DFT results

formula & symmetry & measured & method & calculated energy band gap [eV] \\
\hline
manganese(II) iodide & P-3m1 & MnI2 (P-3m1): band gap = 4.4 eV (film, 1 layer, scanning tunnelling microscopy and spectroscopy) & HSE06, corrected for spin-orbit coupling & 3.65 \\